{"compound": "boron nitride", "space_group": "F-43m, #216", "system": "Ni atom occupying a B lattice site, on 1 of 27 sublattice sites", "method": "PBEsol+DMFT", "largest lasting moment of a d shell in the paramagnet [μB]": 2.074, "largest instantaneous moment of a d shell [μB]": 2.191}
{"compound": "Si2Ta2W", "space_group": "P4/mbm, #127", "system": "neutral Ta-on-W antisite defect, 30-atom supercell, referenced to the pure elements", "method": "DFT-PBEsol", "defect formation energy [eV]": -0.63}
{"compound": "AsBeHSr", "space_group": "P3m1, #156", "system": "(11-20)-oriented surface, 7.9 Å thick", "method": "DFT-HSE06", "distance between the film's outermost nuclei [Å]": 7.969, "shortest distance between two atoms [Å]": 1.421}
{"compound": "FN5Y6", "space_group": "C2/m, #12", "system": "(010)-oriented surface, 15.5 Å thick", "method": "DFT-PBEsol", "density of states within about 0.2 eV of the Fermi level [states/eV per atom]": 0.260}
{"compound": "AuPd5", "space_group": "C2/m, #12", "system": "(010)-oriented surface, 8.3 Å thick", "method": "DFT-HSE06", "work function [eV]": 4.61}
{"compound": "palmierite-type strontium orthovanadate", "system": "Te atom occupying a vanadium lattice site, on 1 of 4 sublattice sites", "method": "RS-DDH", "theoretical widest gap near the Fermi level [eV]": 2.138, "theoretical gap between filled and empty levels [eV]": 1.619, "largest spin moment on one atom [μB]": 0.217, "measured": "undoped Sr3V2O8 (rhombohedral, R-3m): optical gap 3.85 eV (fundamental absorption boundary, optical absorption)"}
{"compound": "AgMgPdSr", "space_group": "R3m, #160", "system": "Cu atom occupying a Pd lattice site, on 1 of 8 sublattice sites", "method": "r²SCAN+rVV10", "substitution energy [eV]": 1.20}
{"compound": "KLiO", "space_group": "Cmce, #64", "system": "(001)-oriented surface, 12.8 Å thick", "method": "DFT-r2SCAN", "electron affinity [eV]": 1.78}
{"compound": "Mo2NbSe8W", "space_group": "Cm, #8", "system": "neutral Se-site vacancy (site 2 of 8), 24-atom supercell", "method": "r²SCAN+rVV10", "remark": "doubtful: the cells may differ in a second way, such as a distortion that only some of them made, so their differences needn't come from the stated change", "density of states within about 0.4 eV of the Fermi level [states/eV per atom]": 0.322}
{"compound": "Al2C2Ti3W", "space_group": "P3m1, #156", "system": "(11-20)-oriented surface, 7.5 Å thick", "method": "MS-B86bl", "remark": "doubtful: it includes the strain energy of another functional's geometry", "surface energy [J/m2]": 2.63}
{"compound": "HgBi2", "space_group": "P-3m1", "system": "(10-11) surface, 9.4 Å film", "method": "v2-sregTM", "density of states within about 0.2 eV of the Fermi level [states/eV per atom]": 0.316}
{"compound": "Ca3Ga3Ge2Pd", "space_group": "P31m, #157", "system": "Sn atom occupying a Ge lattice site, on 1 of 6 sublattice sites", "method": "DFT-r2SCAN", "lattice constant a [Å]": 6.988, "lattice constant c [Å]": 4.395, "mean distance from the doped site to its 9 nearest neighbours [Å]": 3.005, "change in volume per atom [%]": 1.978}
{"compound": "MgAl2O4", "space_group": "Cmcm", "system": "Na substituting for Mg, 1 in 6", "method": "RS-DDH", "theoretical widest gap near the Fermi level [eV]": 5.885, "theoretical gap between filled and empty levels [eV]": 1.511, "net spin moment of the cell [μB]": 1, "largest spin moment on one atom [μB]": 0.359}
{"compound": "CaLa2Pt2", "space_group": "P4/mbm, #127", "method": "DFT-r2SCAN", "density of states within about 0.4 eV of the Fermi level [states/eV per atom]": 0.773}
{"compound": "Sn3Ti5", "space_group": "P63/mcm, #193", "system": "La atom occupying a Ti lattice site (15-fold site), on 1 of 20 sublattice sites", "method": "DFT-HSE06", "substitution energy [eV]": 0.59}
{"compound": "MoS2Se2Ta", "space_group": "Pmc21, #26", "system": "sheet, 1L", "method": "optB88-vdW", "remark": "doubtful: it includes the strain energy of another functional's geometry", "energy of formation [eV/atom]": -0.87}
{"compound": "AlGa2NP2", "space_group": "Cm, #8", "method": "DFT-r2SCAN", "lattice constant a [Å]": 12.32, "lattice constant b [Å]": 3.625, "lattice constant c [Å]": 10.24}
{"compound": "Co6FeGa3", "space_group": "P21/m, #11", "method": "SevenNet-l3i5 (machine-learned potential)", "energy of formation [eV/atom]": -0.16}
{"compound": "FePt8", "space_group": "I4/mmm, #139", "method": "DFT-HSE06", "theoretical band gap [eV]": 0.00}
{"compound": "triiron aluminide", "system": "(10-10) film, t_film ≈ 9 Å, surface ∥ parent {10-10}_hex, Ru replacing the outermost Fe", "method": "DFT-r2SCAN", "density of states within about 0.2 eV of the Fermi level [states/eV per atom]": 0.762, "spin polarisation near the Fermi level [%]": -40.75, "largest spin moment on one atom [μB]": 2.623}
{"compound": "Ga6LaSc", "space_group": "P4/mmm, #123", "system": "neutral Sc-site vacancy, 32-atom supercell, referenced to the pure elements", "method": "DFT (LDA)", "remark": "doubtful: it includes the strain energy of another functional's geometry", "defect formation energy [eV]": 2.85}
{"compound": "As7Ga2In5", "space_group": "Cm, #8", "system": "Sn atom occupying a Ga lattice site (site 1 of 2), on 1 of 6 sublattice sites", "method": "MACE-MPA-0 (machine-learned potential)", "substitution energy [eV]": 0.78}
{"compound": "Co4PdSe8", "space_group": "I-4m2, #119", "system": "neutral Se-on-Co antisite defect, 26-atom supercell, referenced to the pure elements", "method": "r²SCAN+rVV10", "remark": "doubtful: it includes the strain energy of another functional's geometry", "defect formation energy [eV]": 1.82}
{"compound": "AuSr2Zn3", "space_group": "Fmmm, #69", "system": "neutral Zn-site vacancy (site 1 of 2), 36-atom supercell", "method": "DFT-r2SCAN", "density of states within about 0.4 eV of the Fermi level [states/eV per atom]": 0.587}
{"compound": "Hf2SSe3", "space_group": "P3m1", "system": "neutral Se vacancy (site 2 of 3), 24-atom cell", "method": "DFT-HSE06", "remark": "doubtful: the moment doesn't fit the electron count, so bands are partly filled on this k-mesh", "theoretical widest gap near the Fermi level [eV]": 0.481, "theoretical gap between filled and empty levels [eV]": 0.000, "net spin moment of the cell [μB]": 1.5, "largest spin moment on one atom [μB]": 0.205, "measured": "undoped Hf2SSe3 (alloy, P-3m1): band gap 1.35 eV (300 K, optical absorption edge)"}
{"compound": "FeNi6Pt2", "space_group": "C2/m, #12", "method": "PBEsol+DMFT", "largest lasting moment of a d shell in the paramagnet [μB]": 2.636, "largest instantaneous moment of a d shell [μB]": 2.832}
{"compound": "C5Ta2Ti8", "space_group": "P-1, #2", "system": "neutral Ta-site vacancy, 30-atom supercell, referenced to the pure elements", "method": "DFT-PBEsol", "defect formation energy [eV]": 4.28}
{"compound": "C3IrNP2Sr3", "space_group": "Pm, #6", "method": "r²SCAN+rVV10", "energy of formation [eV/atom]": -0.50}
{"compound": "ordered Cu2HgSnSe0.5S0.5Te3", "space_group": "Cm, #8", "method": "DFT-HSE06", "remark": "doubtful: it includes the strain energy of another functional's geometry", "energy of formation [eV/atom]": -0.29}
{"compound": "Bi2GeSe5Sn", "space_group": "Cm, #8", "method": "PET-OMAD-S (machine-learned potential)", "remark": "without LO-TO splitting", "top optical phonon [cm-1]": 169}
{"compound": "TaFeAs", "space_group": "Pnma", "method": "HSE12s", "density of states within about 0.4 eV of the Fermi level [states/eV per atom]": 0.259}
{"compound": "Ba5La3S8", "space_group": "R-3m, #166", "system": "Cl atom occupying a S lattice site (next to 4 Ba and 2 La), on 1 of 16 sublattice sites", "method": "DFT-HSE06", "substitution energy [eV]": 0.87}